Q: What does PET-MAD (a learned potential that was trained on r2SCAN), at its own relaxed structure and not DFT's give for WCl6 (space group R-3)?
A: The volume is 27.1 Å³/atom.
In the lab, it shows a volume of 25.50 Å³/atom (diffraction).

Q: What does RPA give for orthorhombic Cr3C2 (on the r2SCAN structure)?
A: The energy of formation is -0.11 eV/atom.
Experimentally, Cr3C2 (Pnma) has a formation enthalpy of -87.8 kJ/mol (orthorhombic, 298 K).

Task: estimate the r2SCAN0 result for VOCl (space group Pmmn) (on the r2SCAN+U+rVV10 structure).
Answer: calculated band gap 4.39 eV
When VOCl (Pmmn) is measured, the band gap is 2.0 eV.

Q: What does r2SCANh give for B1 NaF?
A: The volume is 12.0 Å³/atom.
In experiments on it, the volume is 12.44 Å³/atom (303 K, diffraction).